First-principles data

Experimentally, CaGa2Al2 (I4/mmm) has a volume of 20.16 Å³/atom (diffraction). According to PET-OMat-S (machine-learned potential), CaGa2Al2 (P4/nmm) has an average volume per atom of 21 Å3/atom.
At the DFT (PBEsol) level, the point defect Zn_{Al} in Ir₃RhAl₄ (I4/mmm) (1 in 16) shows an energy of substitution of 0.9 eV.